MnPd$_7$ in Fm-3m | DFT-r2SCAN | maximum on-site magnetic moment 4.27 μ_B | saturation magnetisation μ_0M_s 0.63 T | spin polarization ratio at the Fermi energy (absolute value) 56 % | lowest energy among non-FM spin configurations, referenced to FM 24 meV per magnetic atom
La$_2$Hg$_3$ in Cmcm | DFT-r2SCAN | maximum on-site magnetic moment 0.20 μ_B | saturation magnetisation μ_0M_s 0.05 T | spin polarization ratio at the Fermi energy (absolute value) 21 % | lowest energy among non-FM spin configurations, referenced to FM 5 meV per magnetic atom
Bi$_3$FeO$_7$ in Imma | DFT-r2SCAN | maximum on-site magnetic moment 3.64 μ_B | saturation magnetisation μ_0M_s 0.00 T | spin polarization ratio at the Fermi energy (absolute value) 0.00 % | lowest energy among non-FM spin configurations, referenced to FM -49.1 meV per magnetic atom
Y$_2$V$_2$O$_7$ in P-1 | r2SCAN+U | maximum on-site magnetic moment 1.29 μ_B | saturation magnetisation μ_0M_s 0.15 T | lowest energy among non-FM spin configurations, referenced to FM 1 meV per magnetic atom
K$_3$Mn$_2$F$_7$ in I4/mmm | DFT-HSE06 | maximum on-site magnetic moment 4.23 μ_B | saturation magnetisation μ_0M_s 0.00 T | lowest energy among non-FM spin configurations, referenced to FM -29 meV per magnetic atom
La$_2$AlTe in Cmcm | DFT-r2SCAN (remark: the magnetic order is undecided) | maximum on-site magnetic moment 0.06 μ_B | saturation magnetisation μ_0M_s 0.02 T | spin polarization ratio at the Fermi energy (absolute value) 10 %
Ag$_3$ZnF$_6$ in P2$_1$/c | DFT-r2SCAN (remark: the magnetic order is undecided) | maximum on-site magnetic moment 0.51 μ_B | saturation magnetisation μ_0M_s 0.09 T
SrW$_2$O$_6$ in Pnma | r2SCANh | maximum on-site magnetic moment 0.23 μ_B | saturation magnetisation μ_0M_s 0.10 T
AlMoO$_3$ in P2$_1$/c | r2SCAN+U | maximum on-site magnetic moment 1.66 μ_B | saturation magnetisation μ_0M_s 0.00 T | lowest energy among non-FM spin configurations, referenced to FM -215 meV per magnetic atom
Ni$_3$ZnC in Pm-3m | DFT-r2SCAN (remark: the magnetic order is undecided) | maximum on-site magnetic moment 0.11 μ_B | saturation magnetisation μ_0M_s 0.08 T | spin polarization ratio at the Fermi energy (absolute value) 52 % | lowest energy among non-FM spin configurations, referenced to FM 1 meV per magnetic atom
Pu$_2$Ga$_3$Al in P6$_3$/mmc | DFT-r2SCAN | maximum on-site magnetic moment 5.08 μ_B | saturation magnetisation μ_0M_s 0.00 T | spin polarization ratio at the Fermi energy (absolute value) 0.00 % | lowest energy among non-FM spin configurations, referenced to FM -6 meV per magnetic atom
Fe$_7$Co$_4$Ga in P-1 | DFT-r2SCAN | maximum on-site magnetic moment 2.94 μ_B | saturation magnetisation μ_0M_s 2.20 T | spin polarization ratio at the Fermi energy (absolute value) 32 % | lowest energy among non-FM spin configurations, referenced to FM 120 meV per magnetic atom
Sr$_4$Cu$_3$Mn$_2$O$_4$Se$_4$ in Ibam | DFT-r2SCAN | maximum on-site magnetic moment 3.66 μ_B | saturation magnetisation μ_0M_s 0.00 T | spin polarization ratio at the Fermi energy (absolute value) 0.00 % | lowest energy among non-FM spin configurations, referenced to FM -4 meV per magnetic atom [experiment: Sr2MnO2Cu1.5Se2 (alloy, I4/mmm): ordered moment = 4.1 μB (for Mn, powder neutron diffraction)]
CuMg$_{14}$ZnO$_{16}$ in Pmmm | r2SCAN+U | maximum on-site magnetic moment 0.67 μ_B | saturation magnetisation μ_0M_s 0.00 T | lowest energy among non-FM spin configurations, referenced to FM -23 meV per magnetic atom
UHTe in P-6m2 | DFT-r2SCAN (remark: the magnetic order is undecided) | maximum on-site magnetic moment 2.32 μ_B | saturation magnetisation μ_0M_s 0.55 T | spin polarization ratio at the Fermi energy (absolute value) 95 %
La$_2$NiSb in Pnma | DFT-r2SCAN | maximum on-site magnetic moment 0.07 μ_B | saturation magnetisation μ_0M_s 0.00 T | spin polarization ratio at the Fermi energy (absolute value) 0.00 %
dicalcium manganate (Ca$_2$MnO$_4$) in I4/mmm | DFT-r2SCAN | maximum on-site magnetic moment 2.36 μ_B | saturation magnetisation μ_0M_s 0.00 T | lowest energy among non-FM spin configurations, referenced to FM -87 meV per magnetic atom [experiment: ordered moment = 2 μB (tetragonal, for Mn, 4.2 K)]
Mn3Al4 in Immm | DFT-r2SCAN (remark: the magnetic order is undecided) | maximum on-site magnetic moment 3.38 μ_B | saturation magnetisation μ_0M_s 0.00 T | spin polarization ratio at the Fermi energy (absolute value) 0.00 % | lowest energy among non-FM spin configurations, referenced to FM -95 meV per magnetic atom
Ta$_8$Fe in I4/mmm | DFT-r2SCAN (remark: the magnetic order is undecided) | maximum on-site magnetic moment 1.81 μ_B | saturation magnetisation μ_0M_s 0.00 T | spin polarization ratio at the Fermi energy (absolute value) 0.00 % | lowest energy among non-FM spin configurations, referenced to FM -2 meV per magnetic atom
Y$_2$Co$_5$B$_4$ in Fmmm | DFT-r2SCAN | maximum on-site magnetic moment 0.55 μ_B | saturation magnetisation μ_0M_s 0.05 T | spin polarization ratio at the Fermi energy (absolute value) 38 % | lowest energy among non-FM spin configurations, referenced to FM 20 meV per magnetic atom
BaCrTeO6 in C2 | r2SCAN+U | maximum on-site magnetic moment 1.69 μ_B | saturation magnetisation μ_0M_s 0.00 T | lowest energy among non-FM spin configurations, referenced to FM -2 meV per magnetic atom
Co$_{21}$Ge$_2$B$_6$ in Fm-3m | DFT-PBEsol | maximum on-site magnetic moment 1.65 μ_B | saturation magnetisation μ_0M_s 0.80 T | spin polarization ratio at the Fermi energy (absolute value) 55 % | lowest energy among non-FM spin configurations, referenced to FM 14 meV per magnetic atom [experiment: saturation moment per atom = 0.406 μB (tau (Cr23C6 type), per Co atom, extrapolated to 0 K and infinite field)]
manganese distannide (MnSn$_2$) in I4/mcm | DFT-r2SCAN | maximum on-site magnetic moment 3.58 μ_B | saturation magnetisation μ_0M_s 0.00 T | spin polarization ratio at the Fermi energy (absolute value) 0.00 % | lowest energy among non-FM spin configurations, referenced to FM -78 meV per magnetic atom [experiment: ordered moment = 2.33 μB (for Mn, neutron diffraction)]
LuFe$_4$Al$_8$ in I4/mmm | DFT-r2SCAN | maximum on-site magnetic moment 1.95 μ_B | saturation magnetisation μ_0M_s 0.43 T | spin polarization ratio at the Fermi energy (absolute value) 45 % | lowest energy among non-FM spin configurations, referenced to FM 5 meV per magnetic atom [experiment: ordered moment = 1.3 μB (for Fe)]
Ba$_2$CoTeO$_6$ in C2/m | DFT-HSE06 | maximum on-site magnetic moment 2.65 μ_B | saturation magnetisation μ_0M_s 0.00 T
Zn2CoSiO5 in C2/m | r2SCAN+U | maximum on-site magnetic moment 2.61 μ_B | saturation magnetisation μ_0M_s 0.00 T | lowest energy among non-FM spin configurations, referenced to FM -1.7 meV per magnetic atom
MnFeGaO$_4$ in Imma | r2SCAN+U | maximum on-site magnetic moment 4.05 μ_B | lowest energy among non-FM spin configurations, referenced to FM -249 meV per magnetic atom
GaMoO$_3$ in C2/c | r2SCAN+U | maximum on-site magnetic moment 1.76 μ_B | saturation magnetisation μ_0M_s 0.00 T
Ca$_6$Fe$_7$V$_3$O$_{24}$ in I-43d | r2SCAN+U | maximum on-site magnetic moment 3.86 μ_B | saturation magnetisation μ_0M_s 0.12 T | lowest energy among non-FM spin configurations, referenced to FM -222 meV per magnetic atom [experiment: Ca3Fe2(Fe1.5V1.5)O12 (alloy, garnet, Ia-3d): saturation moment per atom = 0.115 μB (ceramic, extrapolated to 0 K)]
K$_2$MoF$_6$ in P-3m1 | r2SCAN+U (remark: the magnetic order is undecided) | maximum on-site magnetic moment 1.11 μ_B | saturation magnetisation μ_0M_s 0.17 T | lowest energy among non-FM spin configurations, referenced to FM 0.0 meV per magnetic atom
Ca$_2$TiWO$_6$ in P2$_1$/c | r2SCAN+U+rVV10 | maximum on-site magnetic moment 0.84 μ_B | saturation magnetisation μ_0M_s 0.00 T | lowest energy among non-FM spin configurations, referenced to FM -15 meV per magnetic atom
HoMg$_2$Co$_9$ in R-3m | DFT-r2SCAN (remark: 4f moments left out) | maximum on-site magnetic moment 1.82 μ_B | saturation magnetisation μ_0M_s 1.03 T | spin polarization ratio at the Fermi energy (absolute value) 55 % | lowest energy among non-FM spin configurations, referenced to FM 88 meV per magnetic atom